Calculations on PtPdAgIn (Pmmm) with HSE06 yield a D(E) averaged from about 0.2 eV below to about 0.2 eV above E_F of 0.184 states/eV per atom, a Fermi velocity averaged over the Fermi surface of 6.807 10⁵ m/s, a shear modulus (VRH average) of 55.74 GPa, an aggregate Young's modulus Y (VRH) of 148.6 GPa, a ν_VRH of 0.333 and a longitudinal sound velocity v_l (polycrystalline) of 4.130 km s⁻¹. Measurements on ZrGeO4 (I41/a) find a bulk modulus of 238 GPa (high-pressure angle-dispersive powder X-ray diffraction). Calculations on ZrGeO4 (Cmmm) with PBEsol yield an incompressibility of 218 GPa. Measurements on TiPd (Pmma) find a = 4.55 Å (powder, X-ray diffraction, on the paper's own axes). Calculations on B19 TiPd (Pmma) with r²SCAN yield a theoretical density of 8.297 g/cc, a mean nearest-neighbor separation of 2.722 Å, a lattice parameter along the a axis of 4.560 Å, a cell parameter along the b axis of 2.780 Å, a c-axis lattice parameter of 4.873 Å and a Pd-site bond length averaged over the 12 nearest neighbours of 2.792 Å. Calculations on ZrIn₂Ga (I4/mmm) with PBEsol yield an elastic modulus C13 of 46.85 GPa, an elastic modulus C33 of 172.6 GPa, an elastic modulus C44 of 66.11 GPa, a Drude plasma energy ħω_p averaged over directions of 4.718 eV, an intraband plasma frequency ω_p (E ∥ ab) of 4.859 eV and a Drude plasma energy ħω_p along the c axis of 4.421 eV.